PET-OMAD-S (machine-learned potential) run on yttrium gold phosphide YAu3P (space group I4mm) finished: elastic tensor component C44 = 26.10 GPa, Poisson's ratio ν_H in the Hill approximation = 0.399, polycrystalline longitudinal elastic wave velocity v_l = 3.524 km/s, v_t (polycrystal) = 1.442 km/s, Debye characteristic temperature from elastic data = 182.4 K
PET-OMat-S (machine-learned potential) run on ordered Zn0.75Cd0.25S (space group P-43m) finished: average volume per atom = 21.6 Å3/atom
SCAN+rVV10 run on gallium arsenide GaAs (space group P42/mnm), under biaxial strain of +3.6% in the (001) plane, other dimensions fixed finished: elastic strain energy = 27.47 meV atom⁻¹, average in-plane stress (tensile positive) = 4.947 GPa
HSE06 run on hafnium tin sulfide HfSnS4 (space group C2/c) finished: calculated smallest valence-to-conduction band gap at the same k-point = 1.717 eV
HSE06 run on CrFePt2 intermetallic (space group I-4m2) finished: calculated energy gap = 0.00 eV
PBEsol run on CdCN2 (space group R-3m), -0.75% [11-20] uniaxial strain finished: elastic strain energy = 0.187 meV atom⁻¹, stress along the uniaxial loading direction (positive for tension) = -0.614 GPa
r2SCAN run on ordered GaP0.4As0.4Sb0.2 (space group R3m) (remark: doubtful) finished: c-axis κ_lat at room temperature = 14.37 W m⁻¹ K⁻¹
evGW0@r2SCAN run on Ag2CaCl4 (space group C2/m) finished: calculated smallest valence-to-conduction band gap at the same k-point = 4.782 eV
r2SCAN run on sodium copper vanadium selenide NaCu2VSe4 (space group P-42m) finished: mass density = 3.897 g/cc, mean nearest-neighbour distance = 2.416 Å, a-axis lattice constant = 5.569 Å, c-axis length = 7.101 Å, ⟨d_NN⟩ (Na site, 4-fold coordination) = 2.899 Å
r2SCAN run on monoclinic HfO2 (space group P21/c) finished: static dielectric constant = 17.7 [expt.: static permittivity = 18 (monoclinic, 298 K, approximate)]
r2SCAN run on MgAu2GeO4 (space group I-4) finished: calculated energy gap = 0.00 eV
HSE06 run on corundum-type V2O3 (space group R-3c), +1.6% [0001] uniaxial strain finished: maximum spin magnetic moment on a single atom = 1.675 μB, elastic strain energy = 2.223 meV atom⁻¹, stress along the uniaxial loading direction (positive for tension) = 4.345 GPa [expt.: unstrained V2O3 (R-3c): ordered moment = 1.2 μB (for V)]
rSCAN run on Cd4LaY intermetallic (space group F-43m), constrained to the Mg4LaY lattice finished: density of states within about 0.2 eV of the Fermi energy = 0.846 states/eV per atom
LDA run on ordered Hg0.25Zn0.5Cd0.25S0.25Se0.75 (space group Cm) finished: hole effective mass (harmonic mean over directions) = 0.126 m0
PET-MAD-S 1.6 (machine-learned potential) run on Ba2SrCa (space group P4mm) finished: formation energy = 0.02 eV/atom
SevenNet-0 (machine-learned potential) run on barium lanthanum ruthenium oxide Ba2LaRuO6 (space group R-3), under biaxial strain of -0.75% in the (0001) plane (remark: not the ground state; without LO-TO splitting) finished: highest phonon wavenumber at q = 0 (without LO–TO splitting) = 706 1/cm
LDA run on titanium indium silicide TiInSi (space group Cmcm) finished: average volume per atom = 16.8 Å3/atom
PBEsol run on Na2In2SeTe3 (space group C2) finished: lowest ω_opt(Γ) (< 0 if imaginary) = 28.33 1/cm
r2SCAN run on AgGePSe (space group R3m) finished: lowest ω_opt(Γ) (< 0 if imaginary) = 29.52 1/cm
PBEsol run on cadmium zirconium oxide Cd2ZrO4 (space group Pbam) finished: static dielectric constant = 32.7
WC run on CeSH (space group P63/mmc) finished: magnetization M = 0.32 μB/atom
PET-OMat-S (machine-learned potential) run on Cr2SiMoC4 (space group P3m1) finished: VRH shear modulus G = 52.21 GPa, polycrystalline Young's modulus (Hill) = 142.5 GPa, elastic tensor component C11 = 257.8 GPa, elastic tensor component C12 = 113.4 GPa, elastic tensor component C13 = 127.1 GPa, elastic tensor component C33 = 343.5 GPa
MN12-SX run on AlPS2Se2 (space group P1) finished: calculated smallest valence-to-conduction band gap at the same k-point = 3.232 eV
r2SCAN run on Al2NP (space group Pmn21) finished: maximum first-shell N–neighbour separation r_max = 2.021 Å
PBEsol run on ordered AlP0.8As0.2 (space group I-4m2) finished: lowest ω_opt(Γ) (< 0 if imaginary) = 83.62 1/cm, average electronic part of the relative permittivity = 8.557, orientation-averaged phonon thermal conductivity at room temperature = 40.34 W m⁻¹ K⁻¹, κ_L perpendicular to c at room temperature = 47.69 W m⁻¹ K⁻¹, κ_l,avg (300 K, no isotope scattering) = 40.34 W m⁻¹ K⁻¹, n_∞ (orientational average) = 2.925
PBEsol run on MgY2Rh2 (space group Immm) finished: calculated energy gap = 0.00 eV
PET-OMAD-S (machine-learned potential) run on ScGaN2 (space group Cm), +2% uniaxial strain along [010] finished: elastic strain energy = 2.657 meV atom⁻¹, stress along the uniaxial loading direction (positive for tension) = 3.382 GPa
HSE06 run on Fe3Ge (space group Pm-3m), -0.8% biaxial strain in the (001) plane finished: average volume per atom = 12.8 Å3/atom [expt.: unstrained Fe3Ge (P63/mmc): volume = 12.21 Å³/atom (diffraction)]
PET-MAD-S 1.6 (machine-learned potential) run on molybdenum tungsten silicide Mo2WSi6 (space group C222) finished: average volume per atom = 13.3 Å3/atom
PET-OMat-S+D3(BJ) (machine-learned potential) run on ScInGaAl3P6 (space group P3) finished: v_t (polycrystal) = 3.037 km/s, Debye characteristic temperature from elastic data = 362.5 K
PBEsol0 run on KO3At (space group R3c) finished: calculated energy gap = 2.96 eV
LDA run on strontium silver fluoride SrAgF4 (space group I4/mcm) (remark: doubtful: it includes the strain energy of another functional's geometry) finished: formation energy = -2.82 eV/atom